compound & space group & case & functional & remark & result & experiment \\
\hline
V2Al & Fmmm, no. 69 & - & PBEsol & - & density of states within about 0.2 eV of the Fermi level 0.873 states/eV per atom; mean Fermi velocity 2.961 10⁵ m/s; shear modulus (Hill average) 71.64 GPa; Young's modulus (Hill average) 187.7 GPa; energy relative to the I4/mmm structure 44.97 meV/atom; Poisson's ratio (Hill average) 0.310 & - \\
Ti4Ru5Al & P4/mmm, no. 123 & -2.4% uniaxial deformation along [100] & r2SCAN & - & density of states within about 0.2 eV of the Fermi level 0.228 states/eV per atom; energy relative to the unstrained cell 11.18 meV/atom; uniaxial stress, positive in tension -10.10 GPa & - \\
IrSnS4 & P2/m, no. 10 & - & r²SCAN+D3(BJ)-ATM & - & density of states within about 0.2 eV of the Fermi level 0.455 states/eV per atom & - \\
UNiP2 & P4/nmm, no. 129 & +1.5% biaxial strain parallel to (001) & LDA & - & density of states within about 0.2 eV of the Fermi level 1.346 states/eV per atom; spin polarisation near the Fermi level 60.90 %; largest spin moment on one atom 0.845 μB & - \\
W5V3 & Cmmm & - & PBEsol & doubtful & density of states within about 0.2 eV of the Fermi level 0.566 states/eV per atom & - \\
SnAu2SbBi2 & Cm, no. 8 & - & optPBE-vdW & - & density of states within about 0.2 eV of the Fermi level 0.329 states/eV per atom & - \\
Co3CuO & Pm-3m, no. 221 & - & BEEF-vdW & - & density of states within about 0.2 eV of the Fermi level 1.342 states/eV per atom; spin polarisation near the Fermi level -89.81 %; shear modulus (Hill average) 71.61 GPa; Young's modulus (Hill average) 188.1 GPa; elastic constant C11 295.6 GPa; elastic constant C12 103.9 GPa & - \\
MgGa6Al & P4/mmm, no. 123 & at 10 GPa & LDA & - & density of states within about 0.2 eV of the Fermi level 0.342 states/eV per atom & - \\
ZrW2AlC4 & C2/m, no. 12 & - & PBEsol & - & density of states within about 0.2 eV of the Fermi level 0.291 states/eV per atom & - \\
VPt2S6 & P-3m1 & at 4 GPa & OFR2 & - & density of states within about 0.2 eV of the Fermi level 0.311 states/eV per atom; spin polarisation near the Fermi level 66.77 %; largest spin moment on one atom 1.341 μB & - \\
CoNi4Al5 & P3m1 & at 8 GPa & PBEsol & - & density of states within about 0.2 eV of the Fermi level 0.670 states/eV per atom; spin polarisation near the Fermi level -21.06 %; largest spin moment on one atom 1.014 μB & - \\
Sc4SnPTe2 & P2/m & - & PBEsol & - & density of states within about 0.2 eV of the Fermi level 0.426 states/eV per atom & - \\
Co3Ge & Fm-3m, no. 225 & - & r²SCAN+rVV10 & - & density of states within about 0.2 eV of the Fermi level 0.726 states/eV per atom; mean Fermi velocity 3.556 10⁵ m/s; spin polarisation near the Fermi level -52.21 %; largest spin moment on one atom 1.789 μB & - \\
PuPd3C & Pm-3m, no. 221 & - & HSE06 & - & density of states within about 0.2 eV of the Fermi level 1.106 states/eV per atom; spin polarisation near the Fermi level 58.31 %; largest spin moment on one atom 4.889 μB & - \\
NiCo6Ag & P4/mmm, no. 123 & - & LDA & - & density of states within about 0.2 eV of the Fermi level 1.180 states/eV per atom; spin polarisation near the Fermi level -74.40 %; largest spin moment on one atom 1.617 μB; magnetocrystalline anisotropy (positive for an easy axis) -0.031 meV/atom; magnetocrystalline anisotropy per volume (positive for an easy axis) -0.465 MJ/m³; orbital moment of the most magnetic element 0.082 μB & - \\
BaZrPd2Sb2 & P-3m1, no. 164 & +1.5% biaxial strain parallel to (0001) & SCAN & - & density of states within about 0.2 eV of the Fermi level 0.471 states/eV per atom & - \\
W8Al & Immm, no. 71 & - & LAK & - & density of states within about 0.2 eV of the Fermi level 0.526 states/eV per atom & - \\
CuTi4Al5 & P4/mmm & +0.75% shear strain between [001] and [110] & PBEsol & - & density of states within about 0.2 eV of the Fermi level 0.741 states/eV per atom; energy relative to the unstrained cell 0.316 meV/atom; shear stress 0.887 GPa & - \\
BaSrAu3Ge4As & Pmm2, no. 25 & - & PBEsol & - & density of states within about 0.2 eV of the Fermi level 0.370 states/eV per atom & - \\
Ba2TcSe4 & I4/mmm, no. 139 & -1.2% biaxial strain parallel to (100) & vdW-DF-cx & - & density of states within about 0.2 eV of the Fermi level 0.662 states/eV per atom & - \\
In2GeO2 & I4/mmm & - & BEEF-vdW & doubtful: it relaxed to a cell whose proportions differ from the given one's by over 8% & density of states within about 0.2 eV of the Fermi level 0.468 states/eV per atom & - \\
PuGe2 & P6/mmm, no. 191 & - & PBEsol+SOC & not the ground state & density of states within about 0.2 eV of the Fermi level 1.941 states/eV per atom; largest spin moment on one atom 4.674 μB; largest orbital moment on one atom, in size 2.486 μB & - \\
TiTe2 & - & sheet & r2SCAN & - & density of states within about 0.2 eV of the Fermi level 0.415 states/eV per atom & - \\
CoCu & P-3m1 & at 10 GPa & LDA & - & density of states within about 0.2 eV of the Fermi level 0.773 states/eV per atom; spin polarisation near the Fermi level -53.75 %; largest spin moment on one atom 1.613 μB & - \\
C15 ZrFe2 & - & -0.5% biaxial strain parallel to (001) & r2SCAN & - & density of states within about 0.2 eV of the Fermi level 0.534 states/eV per atom; spin polarisation near the Fermi level -0.25 %; largest spin moment on one atom 2.236 μB & ZrFe2 (Fd-3m): ordered moment = 2.11 μB (for Fe, leaving out a diffuse negative magnetisation, at 4.2 K, by polarised neutron diffraction, on a single crystal) \\
Hf5ZrSn2Ge & Amm2, no. 38 & +1.2% uniaxial deformation along [010] & r2SCAN & - & density of states within about 0.2 eV of the Fermi level 0.329 states/eV per atom; energy relative to the unstrained cell 1.562 meV/atom; uniaxial stress, positive in tension 2.007 GPa & - \\
Co3Si & P6_3/mmc, no. 194 & +3% uniaxial deformation along [0001] & WC & - & density of states within about 0.2 eV of the Fermi level 1.152 states/eV per atom & - \\
TaIr3Al2 & P4/mmm & at 20 GPa & TASK & - & density of states within about 0.2 eV of the Fermi level 0.224 states/eV per atom & - \\
hexagonal TaSi2 & - & -1.5% biaxial strain parallel to (0001) & r2SCAN & - & density of states within about 0.2 eV of the Fermi level 0.354 states/eV per atom; energy relative to the unstrained cell 9.424 meV/atom; mean in-plane stress, positive in tension -7.051 GPa & - \\
Ni3IrPt4 & I4/mmm & - & MS0 & - & density of states within about 0.2 eV of the Fermi level 0.696 states/eV per atom; spin polarisation near the Fermi level -14.85 %; largest spin moment on one atom 1.151 μB & - \\
SrTi2HfO6 & P-6m2 & - & rMS-RPBEl & - & density of states within about 0.2 eV of the Fermi level 0.681 states/eV per atom; spin polarisation near the Fermi level 87.48 %; largest spin moment on one atom 0.870 μB & - \\
AlBPSb & Pm & -3% biaxial strain in the (001) plane & HSE06 & - & density of states within about 0.2 eV of the Fermi level 0.130 states/eV per atom & - \\